Computed values

Task: estimate the HSE06 hybrid DFT result for zircon-type yttrium chromate(V).
Answer: average volume per atom 13 Å³/atom
In the lab, it shows a volume of 13.17 Å³/atom (diffraction).

Q: What does HSE06+D3 give for monoclinic Ag2Ga2TeSe3 in #5?
A: The magnetic moment per atom is 0.0 μB/atom.

Q: What does r2SCAN+rVV10 give for In7VAs8S32 in I-4?
A: The average volume per atom is 25 Å³/atom.

Task: estimate the r2SCAN+U result for a (201) slab of orthorhombic SmCrGeO5 in #55.
Answer: surface energy 1.5 J/m²